Simulation summary

Calculations on Ta2VNb3C6 (tantalum vanadium niobium carbide) (space group C2/m, #12) (+2.25% (100) biaxial strain, out-of-plane dimension fixed) with DFT-PBEsol yield a density of states within about 0.4 eV of the Fermi level of 0.415 states/eV per atom, an energy relative to the unstrained cell of 26.50 meV/atom and a mean in-plane stress, positive in tension of 16.79 GPa. Calculations on ordered W0.5Mo0.5N (space group P3m1, #156) with SevenNet-0 (machine-learned potential) (remark: without LO-TO splitting) yield a highest zone-center phonon frequency of 672 cm-1. With SevenNet-l3i5 (machine-learned potential), we obtain for Sr2TiNbO6 (strontium titanium niobium oxide) (space group P4/mmm, #123) a formation energy of -2.95 eV/atom. With SCAN, we obtain for YScInN3 (yttrium scandium indium nitride) (space group Imm2, #44) a calculated band gap of 1.63 eV. Calculations on PtSe2TaTe2 (space group P2/m, #10) with r²SCAN+rVV10 yield a calculated band gap of 0.00 eV. Calculations on ordered W0.5Mo0.5S1.5Se0.5 (space group P3m1, #156) (biaxially strained by -1.5% in the (0001) plane) with PBE+D3(BJ) yield a volume of 17.5 Å³/atom. Calculations on As2B3GaN2 (space group P3m1, #156) with GFN1-xTB (tight binding) yield a shear modulus (Hill average) of 37.94 GPa, a Young's modulus (Hill average) of 105.5 GPa, an elastic constant C11 of 209.7 GPa, an elastic constant C12 of 197.5 GPa, an elastic constant C13 of 65.04 GPa and an elastic constant C33 of 379.5 GPa. With PBE0, we obtain for titanium orthosilicate (space group Cmmm, #65) a calculated smallest direct gap of 3.469 eV. With SevenNet-l3i5+D3(BJ) (machine-learned potential), we obtain for ordered In0.25Ga0.75Se0.75S0.25 (space group P3m1, #156) a volume of 25.0 Å³/atom. Calculations on ZrTi6PtSi8 (zirconium titanium platinum silicide) (space group Pm, #6) (under uniaxial strain of +1.5% in the [001] direction) with PET-OMat-S (machine-learned potential) yield a volume of 15.4 Å³/atom. With PET-OMat-S (machine-learned potential), we obtain for Hf6BiSb (hafnium bismuth antimonide) (space group P-6m2, #187) a volume of 22.3 Å³/atom. In the lab, MgS (Fm-3m) shows a volume of 17.61 Å³/atom (diffraction). Calculations on wurtzite magnesium sulfide (space group P6_3mc, #186) with DFT-r2SCAN yield a volume of 22.6 Å³/atom. Calculations on zinc-blende aluminum phosphide (space group F-43m, #216) with DFT-PBEsol yield a volume of 20.4 Å³/atom. Calculations on tin triphosphide (space group R-3m, #166) (pressure: 2 GPa) with DFT-PBE yield a change in volume of -4.535 %. Calculations on lithium aluminum disulfide (space group P3m1, #156) (biaxially strained by -1.5% in the (0001) plane) with WC yield a lowest optical phonon at the zone centre (negative if imaginary) of 71.67 cm⁻¹. Calculations on Cu6SeTe5 (space group Cm) with AM05 yield a formation energy of 0.15 eV/atom. With GW (G₀W₀@PBE), we obtain for tetragonal barium peroxide (biaxially strained by +2% in the (110) plane) a calculated smallest direct gap of 4.049 eV. With MACE-MPA-0 (machine-learned potential), we obtain for Hg6O7Si2 (space group C2/m, #12) (biaxially strained by +2% in the (010) plane) an energy relative to the unstrained cell of 6.525 meV/atom and a mean in-plane stress, positive in tension of 2.829 GPa. Calculations on CGePb2 (space group P-4m2, #115) with DFT-r2SCAN (remark: doubtful) yield a mean Fermi velocity of 4.737 10⁵ m/s. Calculations on YBiCr2O6 (yttrium bismuth chromium oxide) (space group R3, #146) (+3.6% (0001) biaxial strain, out-of-plane dimension fixed) with BLYP yield a largest spin moment on one atom of 2.836 μB. With PET-OMat-S (machine-learned potential), we obtain for CN5Ta2W4 (space group P3m1, #156) a bulk modulus of 354 GPa. Measurements on Ru (P63/mmc) find a Young's modulus of 411.88 GPa. Measurements on Ru (hcp, P63/mmc) find a shear modulus of 173 GPa. With DFT-PBE, we obtain for ruthenium (space group Fm-3m, #225) a density of states within about 0.2 eV of the Fermi level of 1.114 states/eV per atom, a mean Fermi velocity of 6.648 10⁵ m/s, a shear modulus (Hill average) of 182.6 GPa, a Young's modulus (Hill average) of 457.5 GPa, an elastic constant C11 of 469.1 GPa and an elastic constant C12 of 227.3 GPa. Calculations on AlB5N3P3 (space group P-6m2) with rev-vdW-DF2 yield a mean electron effective mass of 0.33 m_e. Calculations on Zr2PdNi intermetallic (space group P4/mmm, #123) with DFT-PBEsol yield a formation energy of -0.48 eV/atom.